UO2(C2O4)·3H2O (P21/c): calculated and measured properties

Volume: calculated: r²SCAN+rVV10 11.63 Å³/atom | measured: 12.18 Å³/atom (diffraction)